[DFT-r2SCAN] SrMgMn2Sn2 intermetallic (P4/nmm): theoretical smallest valence-to-conduction band separation at the same k-point = 0.17 eV
[DFT-HSE06] LiB2O2N (I-4m2): theoretical smallest valence-to-conduction band separation at the same k-point = 6.91 eV
[DFT-HSE06] ordered K0.5Na0.5F (Fd-3m): theoretical smallest valence-to-conduction band separation at the same k-point = 8.32 eV
[r2SCAN+rVV10] AgCrS2 (R3m): theoretical smallest valence-to-conduction band separation at the same k-point = 1.71 eV
[r2SCANh] double perovskite Ba2MgTeO6: theoretical smallest valence-to-conduction band separation at the same k-point = 3.95 eV, mass per unit volume = 6.50 g cm⁻³
[DFT-HSE06] RbBiF6 (rubidium bismuth fluoride) (R-3): theoretical smallest valence-to-conduction band separation at the same k-point = 5.57 eV, mass per unit volume = 4.61 g cm⁻³
[DFT-HSE06] Li5SeS2 (P3m1): theoretical smallest valence-to-conduction band separation at the same k-point = 1.94 eV
[DFT-HSE06] K2SbF5 (Cmcm): theoretical smallest valence-to-conduction band separation at the same k-point = 6.24 eV
[r2SCAN+U] Na2VO3 (Pnma): theoretical smallest valence-to-conduction band separation at the same k-point = 2.00 eV
[DFT-HSE06] TlMn3AlO8 (thallium manganese aluminum oxide) (Cm): theoretical smallest valence-to-conduction band separation at the same k-point = 1.90 eV
[r2SCAN+U] Mn2ReTcO6 (manganese rhenium technetium oxide) (R3): theoretical smallest valence-to-conduction band separation at the same k-point = 1.15 eV
[DFT-HSE06] ZrNCl (R-3m): theoretical smallest valence-to-conduction band separation at the same k-point = 3.18 eV; vs measured: smallest direct gap = 3.4 eV (at an unstated temperature, by optical absorption)
[r2SCAN+U] Li2TiO3 (Cmc21): theoretical smallest valence-to-conduction band separation at the same k-point = 4.70 eV
[DFT-HSE06] TlVMo3S8 (thallium vanadium molybdenum sulfide) (P63/mmc): theoretical smallest valence-to-conduction band separation at the same k-point = 1.85 eV
[DFT-PBE] BaF2 (barium fluoride) (P-62m): theoretical smallest valence-to-conduction band separation at the same k-point = 6.36 eV; vs measured: BaF2 (fluorite, Fm-3m): smallest direct gap = 11.0 eV (single crystal, Γ15-Γ1 interband transition, above exciton peak, reflection spectra)
[DFT-HSE06] SiAsH (P213): theoretical smallest valence-to-conduction band separation at the same k-point = 3.00 eV